Computed values

r²SCAN run on CaNi9Si2 [I41/amd, No. 141] finished: reflectance at 450 nm = 62 %, reflectance at 550 nm = 63 %, reflectance at 633 nm = 64 %, reflectance at 650 nm = 64 %
r²SCAN+U run on MgMn2(BO3)2 [R-3, No. 148] finished: density of states effective mass for electrons = 0.50 m_e, NC (300 K) = 9e+18 cm⁻³, ΔE to next CB (same spin) = 0.92 eV, hole effective mass mh* = 4.3 m_e, DOS effective mass m*_DOS (holes) = 11 m_e, NV (300 K) = 9e+20 cm⁻³
r²SCAN run on Sc2CO [C2/c, No. 15] finished: average Bader charge of Sc = 1.81 e, average Bader charge of C = -2.13 e, average Bader charge of O = -1.49 e
HSE run on Sm2ThS5 [Pnma] (remark: 4f levels left out) finished: computed bandgap energy = 2.30 eV
r²SCAN run on Pt2InAl [P63/mmc] finished: absolute value of eQV_zz/h at the aluminum nucleus = 14.4 MHz, max. NQR freq. (Al) = 4.33 MHz
r²SCAN+rVV10 run on Rb3Nb2S11 [P21/c, No. 14] finished: formation energy relative to the convex hull = 0.0 meV/atom, cohesive energy = 4.13 eV per atom, calculated density = 3.05 g cm⁻³
r²SCAN+U run on CsAcCoO4 [P21/m] finished: mean Co spin magnetic moment including the spin polarization it induces = 5 Bohr magnetons
r²SCAN run on YPd2Al5 [Immm, No. 71] finished: B0 = 109 GPa
r²SCAN run on Ca4Cu2Au5 [P2/m] finished: avg. Bader vol. (Ca) = 13.7 Å^3, avg. Bader vol. (Cu) = 20.3 Å^3, avg. Bader vol. (Au) = 29.2 Å^3
r²SCAN run on TlGdW2O8 [P-3m1, No. 164] finished: basal-plane hole effective mass = 26 m_e, hole effective mass along c = 1.0 m_e
r²SCAN run on Ti2NbV [F-43m, No. 216] finished: average volume per atom = 17.1 Å³/atom
r²SCAN+rVV10 run on Tl6Br3ClF2 [C2/m] finished: electron effective mass along the b axis = 0.31 m_e, effective mass mn* for electrons 12° away from [10−1] = 0.32 m_e, effective mass mn* for electrons 13° away from [101] = 0.41 m_e
r²SCAN run on C40 niobium disilicide finished: shear modulus of elasticity = 152 GPa, Young's modulus = 357 GPa, Poisson's ratio = 0.18, calculated density = 5.67 g cm⁻³, K = 183 GPa, universal anisotropy = 0.05; vs expt.: shear modulus 153.2 GPa (single crystal, resonant ultrasound spectroscopy), Young's modulus 362.8 GPa (single crystal, resonant ultrasound spectroscopy), Poisson's ratio 0.18 (295 K, resonant ultrasound), density 5.7 g/cm³ (hexagonal, 298 K), bulk modulus 191.5 GPa (single crystal, resonant ultrasound spectroscopy)
r²SCAN run on Pd2PtCu [Cmmm] finished: absolute value of eQV_zz/h at the copper nucleus = 6.07 MHz, max. NQR freq. (Cu) = 3.23 MHz
r²SCAN run on La4PtS7 [C2/m, No. 12] finished: minimum Pt–S interatomic distance = 2.35 Å, minimum La–S interatomic distance = 2.75 Å
r²SCAN run on YMo2Al4 [I4/mmm] finished: absorptive part of the interband relative permittivity at 3 eV = 13, absorptive part of the interband relative permittivity at 5 eV = 13